GGA-PBEsol predicts that Ba2SrIrO6 (space group Fm-3m) (remark: not the ground state; doubtful) has a DOS near E_F (about ±0.2 eV) of 0.356 states/eV per atom.
r²SCAN predicts that cubic BaPbO3 (remark: doubtful) has a DOS near E_F (about ±0.2 eV) of 0.101 states/eV per atom.
GGA-PBEsol gives PtNiSi2 (space group P4mm) (+3% uniaxial strain along [100]) a DOS near E_F (about ±0.2 eV) of 0.272 states/eV per atom, an average v_F of 5.523 10⁵ m/s, a strain energy per atom of 2.194 meV atom⁻¹ and a uniaxial stress σ (positive in tension) of 1.991 GPa.
r²SCAN gives ZrNbTi2Si4 (space group Pmmm) a DOS near E_F (about ±0.2 eV) of 0.500 states/eV per atom.
GGA-PBE gives ZrCu2Al (space group Fm-3m) (on the lattice of ZrCu2Cd) a DOS near E_F (about ±0.2 eV) of 0.346 states/eV per atom, an average v_F of 6.700 10⁵ m/s, a Voigt–Reuss–Hill shear modulus of 35.83 GPa, a VRH-averaged elastic modulus E of 95.14 GPa, a C11 of 123.6 GPa and a C12 of 76.36 GPa.
optB86b-vdW predicts that P (space group Cmce) (at 0.5 GPa) has a DOS near E_F (about ±0.2 eV) of 0.032 states/eV per atom.
PBE+D3(BJ) predicts that NbWS4 (space group P-6m2) (+1% biaxial strain in the (0001) plane) has a DOS near E_F (about ±0.2 eV) of 0.435 states/eV per atom, a strain energy per atom of 2.976 meV atom⁻¹ and an average in-plane stress (tensile positive) of 2.626 GPa.
LDA predicts that B2 NiAl (at 5 GPa) has a DOS near E_F (about ±0.2 eV) of 0.385 states/eV per atom and an average v_F of 7.726 10⁵ m/s.
GGA-PBEsol gives Re2FeB2 (space group P4/mbm) a DOS near E_F (about ±0.2 eV) of 0.722 states/eV per atom.
TPSS gives Mo4Cr2CN (space group P-3m1) (remark: doubtful) a DOS near E_F (about ±0.2 eV) of 0.748 states/eV per atom.
GGA-PBE predicts that NiNbS4 (space group P-6m2) (+1.2% biaxial strain in the (0001) plane) has a DOS near E_F (about ±0.2 eV) of 0.527 states/eV per atom.
GGA-PBE predicts that TiTaSi4 (space group F222) (-1.6% uniaxial strain along [100]) has a DOS near E_F (about ±0.2 eV) of 0.274 states/eV per atom, a strain energy per atom of 4.224 meV atom⁻¹ and a uniaxial stress σ (positive in tension) of -5.673 GPa.
GGA-PBEsol gives Hf2Ti3N5 (space group C2/m) a DOS near E_F (about ±0.2 eV) of 0.385 states/eV per atom.
r²SCAN gives La3Ag3Si2Ge (space group P-6) (-1% biaxial strain in the (0001) plane) (remark: doubtful) a DOS near E_F (about ±0.2 eV) of 0.133 states/eV per atom.
LDA predicts that In3Ge2 (space group C2/m) (on the lattice of In3Sn2) has a DOS near E_F (about ±0.2 eV) of 0.496 states/eV per atom.
PBE+D2 predicts that CoNiSi4 (space group P4/mmm) has a DOS near E_F (about ±0.2 eV) of 0.198 states/eV per atom.
rev-vdW-DF2 predicts that In3AlN2Sb2 (space group Cmm2) has a DOS near E_F (about ±0.2 eV) of 0.280 states/eV per atom.
revPBE gives Re3V3Pt2 (space group P-6m2) a DOS near E_F (about ±0.2 eV) of 1.175 states/eV per atom.
In experiments on unstrained MnSn2 (I4/mcm), the ordered moment is 2.33 μB (for Mn, neutron diffraction). GGA-PBE predicts that MnSn2 (space group I4/mcm) (+1% uniaxial strain along [100]) has a DOS near E_F (about ±0.2 eV) of 0.554 states/eV per atom, a degree of spin polarisation around E_F of -22.99 %, a largest single-site spin moment (m_max) of 2.381 μB, a strain energy per atom of 0.733 meV atom⁻¹ and a uniaxial stress σ (positive in tension) of 1.404 GPa.
When Cr (Im-3m) is measured, the shear modulus is 115 GPa (bcc, polycrystal), the Young's modulus is 290 GPa (wire), the C11 is 350 GPa (single crystal, 293 K) and the C12 is 67 GPa (bcc). GGA-PBEsol predicts that alpha-Cr has a DOS near E_F (about ±0.2 eV) of 0.688 states/eV per atom, an average v_F of 5.368 10⁵ m/s, a Voigt–Reuss–Hill shear modulus of 143.7 GPa, a VRH-averaged elastic modulus E of 368.8 GPa, a C11 of 549.1 GPa and a C12 of 150.9 GPa.
r²SCAN predicts that ZrNbF6 (space group Fm-3m) (+3% biaxial strain in the (001) plane) has a DOS near E_F (about ±0.2 eV) of 1.131 states/eV per atom.
GGA-PBE gives CoAgGa2 (space group Amm2) a DOS near E_F (about ±0.2 eV) of 0.499 states/eV per atom and an average v_F of 5.225 10⁵ m/s.
AM05 predicts that Fe5Pt3 (space group Im-3m) has a DOS near E_F (about ±0.2 eV) of 1.396 states/eV per atom, a degree of spin polarisation around E_F of -78.95 % and a largest single-site spin moment (m_max) of 2.937 μB.
r²SCAN+rVV10 gives MoN (space group P63/mmc) a DOS near E_F (about ±0.2 eV) of 0.350 states/eV per atom.
PW91 gives B2 NiMn (-4.5% uniaxial strain along [111]) a DOS near E_F (about ±0.2 eV) of 0.789 states/eV per atom, an average v_F of 3.339 10⁵ m/s, a degree of spin polarisation around E_F of -61.75 % and a largest single-site spin moment (m_max) of 3.327 μB.
LDA predicts that Ca2In3As3 (space group P4mm) (-0.5% uniaxial strain along [110]) has a DOS near E_F (about ±0.2 eV) of 0.281 states/eV per atom.
PW91 gives Ti2Nb3CN4 (space group Immm) a DOS near E_F (about ±0.2 eV) of 0.424 states/eV per atom.
r²SCAN predicts that ZrSi3CGe3 (space group Pmm2) has a DOS near E_F (about ±0.2 eV) of 0.108 states/eV per atom.
LDA gives CuCo2Ge2 (space group Pmma) a DOS near E_F (about ±0.2 eV) of 0.715 states/eV per atom, a degree of spin polarisation around E_F of -2.23 % and a largest single-site spin moment (m_max) of 0.045 μB.
AM05 gives ZnTe (space group P63/mmc) a DOS near E_F (about ±0.2 eV) of 0.298 states/eV per atom and an average v_F of 5.130 10⁵ m/s.
LDA predicts that a free-standing 2D crystal of NbTeSe has a DOS near E_F (about ±0.2 eV) of 1.022 states/eV per atom and a mean in-plane stiffness (2D Young's modulus) of 73.09 N/m.
GGA-PBE gives AgSbS2 (space group Pmmm) (+2.4% biaxial strain in the (001) plane, other dimensions held) a DOS near E_F (about ±0.2 eV) of 0.560 states/eV per atom and an average v_F of 5.071 10⁵ m/s.